formula; space group; method; ΔE_f [eV/atom]; observed
CoZrF6; R-3m; r2SCAN+U; -3.40; -
TlMnCrO4; P21/m; r2SCAN+rVV10; -1.97; -
LiAsF6; R-3; r2SCAN+U; -2.60; -
VRe3; Pm-3n; r2SCAN; -0.03; -
Cs2AcTe2; R-3m; optB86b-vdW; -1.21; -
SiH2IF; Cmc2_1; r2SCAN+D4; -0.93; -
V4CN3; P6_3/mmc; r2SCAN; -1.10; -
NaReGe4; I4/mcm; r2SCAN; 0.07; -
Cs2PbO3; Cmcm; HSEsol; -1.22; -
α-SnS; Pnma; rev-vdW-DF2; -0.54; formation enthalpy = -100 kJ/mol
Nb2I7Br; Cc; r2SCAN+D4; -0.65; -
AgInTe2; I41/amd; r2SCAN; -0.25; AgInTe2 (I-42d): formation enthalpy = -123 kJ/mol
LiSrP; P-6m2; r2SCAN+rVV10; -1.07; -
K2CoI4; P2_1; r2SCAN+U; -1.13; -
CsVO2; Pnma; PBE+U; -2.11; -
AgMg2AlS4; Pmn2_1; r2SCAN; -1.29; -
La4Ni3O9; Immm; r2SCAN+U; -2.72; -
Sr3TeS2; P-3m1; r2SCAN; -2.29; -
Li2Ni3P3; P4/nmm; r2SCAN; -0.65; -
KSc2F7; Cmmm; r2SCAN; -4.08; -
Cs2CoCl4; Pnma; r2SCAN; -1.81; -
NaZr2VF11; C2/m; r2SCAN; -3.74; -
SrMnTc2O6; Pc; r2SCAN+U; -2.13; -
Li2Cr3SbO8; P4_332; r2SCAN+U; -2.25; -
RbWMoBr7; P1; r2SCAN+rVV10; -0.91; -
Ra2BaWO6; Fm-3m; r2SCAN; -2.83; -
KNb3O4N2; Amm2; r2SCAN+rVV10; -1.86; -
CsV2HSe2; P4/mmm; r2SCAN+rVV10; -1.03; -
DyS; Fm-3m; r2SCAN+rVV10; -2.31; -
defect chalcopyrite HgAl2Te4; -; r2SCAN; -0.48; -
MnPd3O4; Cmmm; r2SCAN+U; -0.96; -
CsAu; F-43m; PBE; -0.23; -